Simulation summary

Na3As-type K3As in P6_3/mmc by PBE+D3 (remark: doubtful: the gap is so narrow that the bands may be crossed or inverted) → theoretical energy gap 0.1 eV
monoclinic Cd2Si2Sb3I3 in Cm by rev-vdW-DF2 (remark: doubtful) → cell parameter a 21.14 Å
2H-NbS2 by GFN1-xTB (tight binding) (remark: doubtful: it relaxed to a cell whose proportions differ from the given one's by over 8%) → density of states N(E) averaged over approximately EF ± 0.2 eV 1.461 states/eV per atom
rhombohedral ordered Ta0.25Nb0.75Co2 in R3m by PBE → cell parameter a 4.752 Å, c 23.27 Å, volumetric mass density 10.19 g/cm³, average distance from each atom to its closest neighbor 2.499 Å, minimum distance from Co to its nearest neighbors 2.363 Å, longest Co bond length in the first coordination shell 2.389 Å
rhombohedral ordered Cd0.5Zn0.5O in R3m by PBEsol → E_f -1.2 eV per atom
monoclinic Al2GaScN4 in Pm, +4.5% biaxial strain in the (010) plane by PBEsol → low-frequency dielectric constant 12
tetragonal SnPbO2 in P4mm, +3.6% biaxial strain in the (001) plane, other dimensions held by rev-vdW-DF2 → strain energy 20.45 meV per atom, mean in-plane stress σ∥ (positive = tensile) 4.656 GPa
trigonal ordered In0.5Ga0.5P in P3m1 by HSE06@PBE → theoretical energy gap 1.5 eV; vs measured: In0.5Ga0.5P (alloy, F-43m): band gap 1.9 eV (295 K)
Li2PdO2 in Immm, -0.75% uniaxial strain along [010] by PBEsol → lowest zone-centre optic mode frequency (negative when imaginary) 219.5 cm-1, orientationally averaged electronic relative permittivity εr,∞ 5.491
monoclinic Pt3IrGe2Si2 in Pm, +1% biaxial strain in the (001) plane by r2SCAN → density of states N(E) averaged over approximately EF ± 0.2 eV 0.258 states/eV per atom
trigonal Ta2NiBa3O9 in P-3m1 by r2SCAN → net spin moment 0.1 μB/atom
CaSc2HfO6 in R32 by r2SCAN → theoretical direct band gap 3.467 eV
wurtzite AlAs in P63mc by LDA → volume 22 Å³ per atom; vs measured: AlAs (F-43m): volume 22.67 Å³/atom (diffraction)
trigonal CrAgCs2Cl6 in P-3m1, -2% uniaxial strain along [11-20] by PBE → volume 31 Å³ per atom
NbPtS4 in P2/m by r²SCAN+D3(BJ) → volumetric mass density 5.858 g/cm³, average distance from each atom to its closest neighbor 2.420 Å, cell parameter a 5.614 Å, unit-cell edge length b 3.509 Å, c 5.989 Å, cell angle beta (conventional cell) 90.58 degrees
triclinic Ni4Cr2Na5O12 in P-1 by PBE+U → max. atomic spin moment ms 2.260 μ_B
tetragonal BAlP2 in P-4m2 by PBE → volume 16 Å³ per atom
Mg3NiCr8O16 in Cm by PBE+U → net spin moment 0.1 μB/atom
cubic PbBiCa6N2 in Fm-3m by r2SCAN (remark: without LO-TO splitting) → ω_max(Γ) 393 cm-1
ZrTa2N3 in I4/mmm by MACE-MPA-0 (machine-learned potential) → K0 342 GPa
Li3V6O13 in C2/m by r2SCAN → net spin moment 0.3 μB/atom
tetragonal Na5PF2 in P4/mmm, at 9 GPa by r²SCAN+D3(BJ) → volume 15 Å³ per atom
cubic SnPd2Li in Fm-3m by r²SCAN+rVV10 → E_f -0.7 eV per atom
monoclinic TaSbO5 in P2/m, +2.4% biaxial strain in the (001) plane by AM05 → volume 14 Å³ per atom